First-principles data

DFT (r2SCAN) gives CuO9PTh5 [#164] a cell volume per atom of 15.2 Å³/atom.
DFT (r2SCAN) predicts that RhCu7Be8 intermetallic [#221] has a phonon-limited resistivity at 300 K along the most conductive direction (r2SCAN) of 9.78 μΩ-cm, a resistivity anisotropy ρ_max/ρ_min (r2SCAN) of 1, a Ziman resistivity ρ_e-ph at T = 77 K (r²SCAN) of 1.17 μΩ-cm, a temperature coefficient of resistivity (TCR) due to electron-phonon scattering at 300 K of 0.412 % per K, an electron transport lifetime τ_tr at 300 K (Drude model, r2SCAN) of 9.2 fs and an unscreened plasma frequency ω_p from the r²SCAN functional of 7.36 eV.
an independent-particle absorption spectrum (r²SCAN+D4, shifted to HSE06's gap) predicts that tungstia [#183] (remark: on HSE06's gap) has an Abbe value of 17.3.
DFT-PBE predicts that Th2Cu intermetallic [#140] has a cell volume per atom of 25.6 Å³/atom. When it is measured, the volume is 26.00 Å³/atom (diffraction).
r²SCAN, of the electrons alone, at long wavelengths gives germanium(II) sulfide [#186] an index of refraction of 2.337 and a n_max − n_min of 0.849. In the lab, GeS (Pnma) shows a refractive index of 3.5 (single crystal, 298 K, zero-frequency limit, electronic part only).
DFT (r2SCAN) predicts that MoZn9 intermetallic [#160] (remark: the magnetic order is undecided) has a net magnetic moment μ of 0.04 μB/atom.
DFT (r2SCAN) predicts that CsAgBi3 intermetallic [#107] has a cell volume per atom of 35.5 Å³/atom.
DFT (r2SCAN) predicts that τ-zirconium bis(monohydrogen orthophosphate) has a crystallographic density D_x of 2.71 g/cm³, a decomposition energy (negative if stable) of 2 meV/atom and an E_coh per atom of 5.51 eV atom⁻¹. Experimentally, Zr(HPO4)2 (γ) has a density of 2.79 g/cm³.
PBEsol, quasi-harmonic to first order predicts that copper trifluoride [#167] has an average linear thermal expansion coefficient at 300 K (PBEsol) of 23.2 ×10⁻⁶ K⁻¹, an average Grüneisen parameter at 300 K (PBEsol) of 0.78 and an α_V B_T (300 K, PBEsol) of 2.31 MPa/K.
DFT (r2SCAN) gives NaLi2TaS4 (sodium lithium tantalum sulfide) [#121] a net magnetic moment μ of 0.00 μB/atom.
r²SCAN+rVV10 gives MgSe4SiTl2 [#121] a net magnetic moment μ of 0.00 μB/atom.
DFT (r2SCAN) predicts that ClCuO2Sr2 [#166] has an E_form of -2.38 eV atom⁻¹.
DFT (r2SCAN) predicts that Rb2AuCl [P4/mmm] has a net magnetic moment μ of 0.00 μB/atom.
DFT (r2SCAN) predicts that LuMnSb (lutetium manganese antimonide) [#160] has a largest local moment of 3.32 μB and a magnitude of the spin polarisation P at the Fermi energy of 98 %.
DFT (r2SCAN) predicts that tantalum oxide nitride [#29] has a cell volume per atom of 10.4 Å³/atom. In the lab, TaON (P21/c) shows a volume of 10.76 Å³/atom (diffraction).
DFT (r2SCAN) predicts that PRb3Se4 [#161] has a net magnetic moment μ of 0.00 μB/atom.
r²SCAN, of the electrons alone, at long wavelengths predicts that BaTaNbO6 (barium tantalum niobium oxide) [#2] has an index of refraction of 2.162 and a n_max − n_min of 0.212.
DFT (r2SCAN) predicts that B2H3Ti2 [#166] has a crystallographic density D_x of 4.23 g/cm³, a decomposition energy (negative if stable) of 144 meV/atom, an E_coh per atom of 4.68 eV atom⁻¹ and an electronic DOS g(E_F) of 0.36 per eV per atom.
r²SCAN, averaged at 300 K gives LiCrS2 (lithium chromium sulfide) [#160] a mean hole effective mass m_h* of 2.56 m₀.
hybrid DFT (HSE06) gives LiAuS (lithium gold sulfide) [#63] a calculated E_g of 2.31 eV.
G0W0 with spin-orbit coupling predicts that elpasolite cesium lanthanum lithium bromide [#225] has a calculated E_g of 6.69 eV.
PET-MAD, harmonic, on a structure that the potential relaxed and DFT didn't predicts that Na4P2O7 [P212121] has a MLIP-predicted lowest ω_opt(Γ) (< 0 if imaginary) of 44 cm^-1, a maximum phonon frequency at Γ from a machine-learned interatomic potential (no NAC) of 1165 cm^-1, a lowest cell-doubling zone-boundary phonon frequency (MLIP, imaginary modes shown as negative) of 28 cm^-1, a largest imaginary phonon frequency from a machine-learning potential (given as negative, 0 if none) of 0 cm^-1, a maximum phonon frequency (machine-learning potential) of 1187 cm^-1 and an average phonon frequency from a machine-learning interatomic potential of 415 cm^-1.
DFT (r2SCAN) gives ScNbB4 (scandium niobium boride) [#191] an unscreened plasma frequency ω_p from the r²SCAN functional of 3.79 eV, a 300 K resistivity of 8-nm-wide square nanowires calculated with the r²SCAN functional of 31.1 μΩ-cm, a Ziman resistivity ρ_e-ph at T = 77 K (r²SCAN) of 0.44 μΩ-cm, a temperature coefficient of resistivity (TCR) due to electron-phonon scattering at 300 K of 0.514 % per K, an electron transport lifetime τ_tr at 300 K (Drude model, r2SCAN) of 36.4 fs and a resistivity anisotropy ρ_max/ρ_min (r2SCAN) of 1.5.
DFT (r2SCAN) predicts that YCo2Si2 (yttrium cobalt silicide) [#139] has a 300 K resistivity of 8-nm-wide square nanowires calculated with the r²SCAN functional of 17.4 μΩ-cm.